Crystal, Symmetry, Case, Theory, Volume [Å³/atom], lab value
B3 AlP, -, P = 1.5 GPa, GFN1-xTB (tight binding), 21.1, -
GaAl2BN4, "I-42m, tetragonal", -, PET-OMat-S (machine-learned potential), 9.6, -
CoNi7Si4, "P-3m1, trigonal", -, PBE, 11.0, -
Y3GaN4, "P3m1, trigonal", P = 16 GPa, PET-OMat-S (machine-learned potential), 14.5, -
rutile TiO2, "P4_2/mnm, tetragonal", -, GFN1-xTB (tight binding), 9.3, volume 10.39 Å³/atom (diffraction)
GaAlN2, "P3m1, trigonal", biaxially strained by -0.5% in the (0001) plane, PET-OMat-S (machine-learned potential), 11.1, -
AlCu, "P4/mmm, tetragonal", -, r²SCAN+rVV10, 12.9, AlCu (C2/m): volume 14.03 Å³/atom (diffraction)
CoAuBi4, C2/m, -, vdW-DF2, 29.6, -
InGaAsSb, R3m, -, PBE+D3(BJ), 29.1, -
CoCu, Cmmm, at 20 GPa, MACE-MPA-0 (machine-learned potential), 10.6, -
KLaZr2O6, "Amm2, orthorhombic", -, PBEsol, 13.9, -
Cd2SeTe, "R-3m, rhombohedral", -, PET-OMat-S (machine-learned potential), 26.3, -
zinc-blende GaN, F-43m, -, r2SCAN, 11.4, GaN (P63mc): volume 11.52 Å³/atom (diffraction)
Mo, "Im-3m, cubic", -, CHGNet 0.3.0 (machine-learned potential), 15.9, volume 15.59 Å³/atom (diffraction)
YPtGa3, "I-4m2, tetragonal", -, WC, 18.0, -
rhombohedral graphite (C), -, R-3m (form 2) before relaxation, rev-vdW-DF2, 8.7, volume 8.74 Å³/atom (diffraction)
HfZrN2, "P4/mmm, tetragonal", -2% axial strain in the [100] direction, rev-vdW-DF2, 11.7, -
KNaNiF4, "Fmm2, orthorhombic", biaxially strained by -1% in the (110) plane, PET-OMat-S+D3(BJ) (machine-learned potential), 14.0, -
NaPt3B, "P6/mmm, hexagonal", -, PBE, 15.1, volume 14.67 Å³/atom (diffraction)
In2O3, R-3, -, LDA, 13.1, In2O3 (R-3c): volume 12.61 Å³/atom (diffraction)
PbTiO3, "I4/mcm, tetragonal", -, LDA, 11.8, "PbTiO3 (P4mm): volume 12.68 Å³/atom (298 K, diffraction)"
BaPdCdGa2, P4/nmm, -, MACE-MPA-0 (machine-learned potential), 24.1, -
Na2Hg2CSe, "P-6m2, hexagonal", -, LDA, 20.8, -
W5Ge3, P63/mcm, -, PET-MAD-S 1.6 (machine-learned potential), 15.2, -